Simulation summary

PBEsol gives orthorhombic Co2Au3In2Bi (No. 25) a volume of 18.5 Å³/atom.
PBEsol predicts that rhombohedral MgLa2MoO6 (No. 148) has a volume of 12.3 Å³/atom.
optB88-vdW gives rhombohedral Sb2Se2Te (No. 166) (at a pressure of 0.5 GPa) a volume of 29.1 Å³/atom. In the lab, Sb2Se2Te (R3m) at ambient pressure shows a volume of 28.79 Å³/atom (diffraction).
PET-OMat-S (machine-learned potential) predicts that rhombohedral Ga7N2P2Sb3 (No. 160) has a volume of 21.7 Å³/atom.
PET-MAD-S 1.6 (machine-learned potential) predicts that hexagonal Zr3O (No. 182) has a volume of 18.0 Å³/atom. When Zr3O (R-3c) is measured, the volume is 17.83 Å³/atom (diffraction).
PET-OMAD-S (machine-learned potential) predicts that monoclinic In3PAsSb (No. 6) ((001) plane strained biaxially by +2%) has a volume of 30.0 Å³/atom.
PBEsol predicts that hexagonal PtPd15 (No. 187) has a volume of 14.6 Å³/atom.
HISS+SOC gives orthorhombic TiPt3Au2 (No. 65) a volume of 15.6 Å³/atom.